{"compound": "ZrSiO4", "space_group": "F-43m", "system": "-0.5% biaxial strain in the (110) plane", "method": "B3LYP", "calculated direct gap Eg,dir [eV]": 6.664}
{"compound": "AlNbO4", "space_group": "Cmmm", "system": "+0.8% biaxial strain in the (010) plane", "method": "GW (G₀W₀@PBE)", "calculated direct gap Eg,dir [eV]": 2.904}
{"compound": "ordered Cd₀.₇₅Zn₀.₂₅Se", "space_group": "P4̄3m", "method": "HSE06@PBE", "calculated direct gap Eg,dir [eV]": 1.559}
{"compound": "Pb3ZrHf2O9", "space_group": "P4/mmm", "method": "HSE06@PBE", "calculated direct gap Eg,dir [eV]": 3.501}
{"compound": "NaAgNb2O6", "space_group": "R3", "system": "at 2 GPa", "method": "HSE06@PBE", "calculated direct gap Eg,dir [eV]": 3.968}
{"compound": "Pb₃ZrSn₂O₉", "space_group": "P4mm", "system": "cell parameters taken from Pb₃ZrTi₂O₉", "method": "PBEsol", "calculated direct gap Eg,dir [eV]": 2.775}
{"compound": "hafnium(IV) selenide (HfSe₂)", "space_group": "P3̄m1", "system": "pressure: 2 GPa", "method": "PBE", "remark": "doubtful: the gap is so narrow that the bands may be crossed or inverted", "calculated direct gap Eg,dir [eV]": 1.257, "measured": "HfSe2 (1T, P-3m1) at ambient pressure: smallest direct gap 2.02 eV (reflectivity)"}
{"compound": "NaAuC₂N₂", "space_group": "R3̄", "system": "(0001) in-plane biaxial strain of -0.5%", "method": "r2SCAN", "calculated direct gap Eg,dir [eV]": 1.694}